MACE-MPA-0 (machine-learned potential) run on Co3Ag7 (C2/m) finished: bulk modulus B_0 = 99 GPa
SevenNet-0 (machine-learned potential) run on YGaH4F2 (I4/mmm) finished: ΔH_f = -1.10 eV/atom
HSE06 run on B20 PtAl (P2_13) finished: calculated E_g = 0.00 eV; vs experiment: band gap = 0 eV (a metal, no gap)
r2SCAN+D3(BJ) run on SnPt2O6 (C2/m), +3% shear strain between [001] and [010] (remark: doubtful) finished: conduction-band effective mass = 0.97 m_e
HSE06 run on scheelite-type yttrium orthovanadate (I4_1/a), -3% uniaxial strain along [001] (remark: doubtful) finished: conduction-band effective mass = 3.04 m_e
GLLB-SC run on Sn2Ge2SeTe3 (Pm) finished: calculated direct gap E_g,dir = 0.896 eV
OFR2 run on Sr2CaIrO6 (P21/c) (remark: not the ground state) finished: net magnetization = 0.29 μB per atom
PBEsol run on Gd2CoAl4Si2 (I4/mmm) finished: mass density = 5.582 g/cm3, ⟨d_NN⟩ = 2.592 Å, lattice parameter along the a axis = 4.069 Å, c-axis lattice parameter = 19.32 Å, average nearest-neighbor distance at the 8-coordinate Co site = 2.408 Å; vs experiment: a = 4.11, c = 19.415 Å (295 K, powder X-ray diffraction)
MACE-MPA-0 (machine-learned potential) run on CaHfNb2O8 (I-4m2) (remark: without LO-TO splitting) finished: highest-frequency Γ mode without LO–TO splitting = 882 cm^-1
PET-OMat-S (machine-learned potential) run on Zr2HgAl (Amm2) finished: ΔH_f = -0.28 eV/atom
PET-OMat-S (machine-learned potential) run on CaCuFeGe2 (I-4m2) (remark: not the ground state) finished: modulus of rigidity (Hill average) = 41.50 GPa, VRH Young's modulus = 106.6 GPa, C11 = 133.7 GPa, C12 = 42.67 GPa, C13 = 64.11 GPa, C33 = 133.0 GPa
r2SCAN run on KNa3I4 (Cmmm) finished: ΔH_f = -1.65 eV/atom
GAM run on Ag2ZnSiSSe3 (Cm) finished: ΔH_f = -0.32 eV/atom
PBEsol+U run on La2TeS (R-3m) finished: DOS near E_F (about ±0.2 eV) = 0.390 states/eV per atom, mean Fermi speed = 3.840 10⁵ m/s
PBEsol run on Au6In2Ag (C2/m) finished: DOS near E_F (about ±0.2 eV) = 0.247 states/eV per atom
GAM run on GaAl3P4 (Pmm2) finished: minimum optical phonon frequency ω_min at the Γ point (imaginary modes negative) = 103.8 cm^-1, mean electronic dielectric constant ε_∞ = 7.802, long-wavelength index of refraction (isotropic average) = 2.793
PBEsol run on ScAlN2 (Cm) finished: ΔH_f = -1.63 eV/atom
r2SCAN run on FePSe (P2_1/c), +1.5% uniaxial strain along [001], other dimensions held finished: calculated E_g = 0.23 eV
r2SCAN run on zinc telluride (ZnTe) (P6_3/mmc) finished: ΔH_f = -0.21 eV/atom; vs experiment: ZnTe (zincblende (B3), F-43m): formation enthalpy = -120 kJ/mol, or -0.624 eV/atom (298 K)
HSE06 run on CdHgO2 (P4/nmm) finished: calculated E_g = 0.00 eV
r2SCAN+rVV10 run on Li2GeCl4 (I4/mmm), on the lattice of Li2GeBr4 finished: ⟨d_NN⟩ = 2.437 Å, average nearest-neighbor distance at the 2-coordinate Cl site = 2.571 Å
MS-PBEl run on CaLaFe4Si4 (P4/mmm) finished: DOS near E_F (about ±0.2 eV) = 0.753 states/eV per atom
GAM run on MnAgTl2Te4 (I-42m) finished: ΔH_f = -0.15 eV/atom
r2SCANh run on RbLaS2 (P6_3/mmc), on the lattice of RbYbS2 finished: calculated direct gap E_g,dir = 3.095 eV